PBE predicts that C1 N2 Nb1 Ti2 (P3̄m1) (-1.5% biaxial strain in the (0001) plane) (remark: doubtful: the k-mesh, or the interpolation on it, may be too coarse) has a density of states within about 0.2 eV of the Fermi level of 0.361 states/eV per atom.

r2SCAN predicts that Ca1 Ga2 (P6/mmm) (started as P6/mmm) (remark: doubtful: it includes the strain energy of another functional's geometry) has a formation energy of -0.54 eV per atom. When Ca1 Ga2 (P63/mmc) is measured, the formation enthalpy is -116 kJ/mol, or -0.402 eV per atom (give or take 0.05, at 298 K, by liquid-gallium solution calorimetry).

LDA gives tetragonal BaTiO₃ (remark: without LO-TO splitting) a highest zone-center phonon frequency of 505 cm⁻¹. When it is measured, the highest zone-centre phonon is 519 cm⁻¹ (polycrystal, Raman).

PBEsol predicts that Al2 Bi1 O6 V1 (R3) has a volume of 10.3 Å³ per atom.